Ba4Bi2PN (Amm2) | PBEsol | volume 34.4 Å³ per atom
NaCl-type gallium(III) antimonide | PET-MAD-S 1.6 (machine-learned potential) | formation energy 0.06 eV per atom; vs experimental value: GaSb (F-43m): formation enthalpy = -41.8 kJ/mol (298 K)
WSe3 (P6/mmm) | PET-MAD-S 1.6 (machine-learned potential) | elastic constant C44 6.49 GPa | Poisson's ratio (Hill average) 0.340 | longitudinal speed of sound in a polycrystal 4.315 km/s | transverse speed of sound in a polycrystal 2.122 km/s | elastic Debye temperature 225.4 K
WSiC2 (#156), P3m1 ordered phase, 38% dissimilar pairs | r2SCAN | volume 11.6 Å³ per atom
lithium hexafluorotitanate (#136), (001)-plane biaxial strain: -4.5% | PBE | volume 10.4 Å³ per atom; vs experimental value: unstrained Li2TiF6 (P42/mnm): volume = 10.64 Å³/atom (diffraction)
potarite (PdHg) (P4/mmm), +4.5% biaxial strain in the (001) plane | r2SCAN | lowest optical phonon at the zone centre (negative if imaginary) 129.1 cm⁻¹
Zn4SSe2Te (P3m1), +0.8% biaxial strain in the (0001) plane | PBE | hole mass (harmonic mean over directions) 0.250 m_e
Ga2PAs (#156), strained +3% in shear between [11-20] and [1-100] | PET-OMat-S+D3(BJ) (machine-learned potential) | energy relative to the unstrained cell 2.502 meV/atom | shear stress 1.264 GPa